First-principles data

K<sub>2</sub>ReH<sub>9</sub> in P-62m by r2SCAN+D4 -> mean atomic volume 11.8 Å³ per atom [observed: volume 12.23 Å³/atom (diffraction)]
OsSe2 in Pa-3 by B3LYP -> mean atomic volume 18.5 Å³ per atom [observed: volume 17.52 Å³/atom (diffraction)]
YAu<sub>2</sub> in I4/mmm by HSEsol -> mean atomic volume 20.2 Å³ per atom
Ca2ZnSi2O7 in P-421m by revPBE -> mean atomic volume 13.5 Å³ per atom [observed: volume 12.80 Å³/atom (diffraction)]
ferberite (FeWO4) in P2/c by PBE -> mean atomic volume 11.2 Å³ per atom [observed: volume 11.25 Å³/atom (diffraction)]
cementite (Fe<sub>3</sub>C) in Pnma by r2SCAN+D4 -> mean atomic volume 9.5 Å³ per atom [observed: volume 9.66 Å³/atom (4 K, diffraction)]
ordered Mg<sub>0.75</sub>Cd<sub>0.25</sub> in P6<sub>3</sub>/mmc by PBE0 -> mean atomic volume 21.8 Å³ per atom
spinel FeCr<sub>2</sub>S<sub>4</sub> by LDA -> mean atomic volume 15.4 Å³ per atom [observed: volume 17.85 Å³/atom (diffraction)]
Ba<sub>2</sub>ZnV<sub>2</sub>O<sub>8</sub> in P2<sub>1</sub>/c by MS2 -> mean atomic volume 15.2 Å³ per atom [observed: volume 15.12 Å³/atom (diffraction)]
γ-Ni<sub>31</sub>Si<sub>12</sub> by revPBE+D3 -> mean atomic volume 10.4 Å³ per atom [observed: volume 11.01 Å³/atom (diffraction)]
ZnAl2O4 spinel in Fd-3m by r²SCAN -> mean atomic volume 9.4 Å³ per atom [observed: volume 9.44 Å³/atom (diffraction)]
Co<sub>3</sub>Al<sub>2</sub>Si<sub>3</sub>O<sub>12</sub> garnet by MS2 -> mean atomic volume 9.3 Å³ per atom [observed: volume 9.40 Å³/atom (diffraction)]
xenotime TbPO<sub>4</sub> by PBEsol -> mean atomic volume 12.0 Å³ per atom [observed: volume 12.19 Å³/atom (diffraction)]
fluorite-type AuGa<sub>2</sub> by optB86b-vdW -> mean atomic volume 19.5 Å³ per atom [observed: volume 18.57 Å³/atom (diffraction)]
PdGa in P213 by r2SCAN-L -> mean atomic volume 15.2 Å³ per atom [observed: volume 14.68 Å³/atom (295 K, diffraction)]
Heusler Pd<sub>2</sub>TiSn in Fm-3m by PBE+D3 -> mean atomic volume 16.3 Å³ per atom